Crystal	Symmetry	Case	Theory	Remark	Result	lab value
CdZnSnO4	Pmma	uniaxial strain ε = -1% along [001]	PBEsol	-	V/N 12.8 A^3/atom	-
TlNbO4	P2/c	-	HSE06	-	V/N 12.7 A^3/atom	-
2H-YCuO2	P63/mmc	ε_biax = -1.2% in the (10-10) plane	r2SCAN	-	calculated energy gap 2.92 eV	unstrained YCuO2 (phase not stated): optical gap = 3.5 eV
ScAgO2	P3m1	-	HSE06	-	calculated direct gap E_g,dir 3.363 eV	-
Ba2BiTaO6	C2/m	-4.5% uniaxial strain along [010], other dimensions held	r2SCAN	doubtful	direction-averaged hole mass m_h (harmonic mean) 0.409 m0	-
Sr2PtAuGa12	I4/mmm	ε_biax = +1% in the (100) plane	HISS	-	calculated energy gap 0.00 eV	-
Cd6S5Se	R3m	-	PBEsol	-	conduction-band effective mass 0.10 m0	-
TiCuAl	Imma	-	PBEsol	-	net spin moment 0.30 Bohr magnetons per atom	-
Te	P3121	uniaxial strain ε = +1.2% along [0001]	PBEsol+D3	doubtful: it relaxed to a cell whose proportions differ from the given one's by over 8%	energy relative to the unstrained structure 0.918 meV atom⁻¹; stress along the uniaxial loading direction (positive for tension) 0.761 GPa	-
MgSc4Al5	P4/mmm	ε_biax = +1.5% in the (001) plane	PET-MAD-S 1.6 (machine-learned potential)	-	V/N 19.3 A^3/atom	-
KHS	Pmc21	-	PBEsol	without LO-TO splitting	top zone-centre optical mode 2584 cm⁻¹	-
MoNi5	Cmmm	-	EAM (force field)	-	compression modulus 162 GPa	-
3R-MoSe2	R3m	-1% uniaxial strain along [0001]	GFN1-xTB (tight binding)	doubtful: it relaxed to a cell whose proportions differ from the given one's by over 8%	direction-averaged hole mass m_h (harmonic mean) 1.115 m0; energy relative to the unstrained structure 0.411 meV atom⁻¹; stress along the uniaxial loading direction (positive for tension) -0.689 GPa	MoSe2 (P63/mmc): hole mass = 0.6 m_e (monolayer, 80 K, micro-ARPES)
Y4BiS3	I4/mmm	-	r2SCAN	-	electronic DOS in a window of about ±0.2 eV centered on the Fermi energy 0.422 states/eV per atom; Voigt–Reuss–Hill shear modulus 42.85 GPa; E_Hill 109.6 GPa; C11 195.0 GPa; C12 23.31 GPa; C13 23.72 GPa	-
Cu3Co4Ag	Cm	-	PET-OMat-S (machine-learned potential)	-	V/N 12.1 A^3/atom	-
C8H26Al2N4	P-1	-	HSE06	-	conduction-band effective mass 1.10 m0	-
In2AsP	P4/mmm	applied [001]–[110] shear of +1.5%	PBEsol+SOC	doubtful	⟨v_F⟩ 6.594 10⁵ m/s	-
WMo2IrO8	P2/m	-	PET-MAD-S 1.6 (machine-learned potential)	-	compression modulus 249 GPa	-
M'-YTaO4	P2/c	+3.6% shear strain between [100] and [010]	sX-LDA	-	calculated energy gap 5.37 eV	unstrained YTaO4 (P2/c): band gap = 5.1 eV (powder, absorption edge and luminescence excitation)
CuS2O7	P-1	at 3 GPa	GAM	-	calculated energy gap 0.16 eV	-
Fe3As2O8	P-1	-	PBEsol	doubtful: two programs disagree under PBEsol	electronic DOS in a window of about ±0.4 eV centered on the Fermi energy 0.522 states/eV per atom	-
K2AlInSb2	Cm	-	LDA	-	Voigt–Reuss–Hill shear modulus 9.31 GPa; E_Hill 24.99 GPa; Poisson's ratio (Voigt–Reuss–Hill average) 0.342; polycrystalline longitudinal sound velocity 3.119 km/s; transverse wave speed c_T in a polycrystalline solid 1.526 km/s	-
CsGeBiBr6	P312	-	PET-OMAD-S (machine-learned potential)	without LO-TO splitting	top zone-centre optical mode 173 cm⁻¹	-
Ti2TaMoGeSi	Pm	applied [001]–[010] shear of +1.2%	PBEsol	-	electronic DOS in a window of about ±0.4 eV centered on the Fermi energy 0.686 states/eV per atom; energy relative to the unstrained structure 0.963 meV atom⁻¹; shear stress component 1.690 GPa	-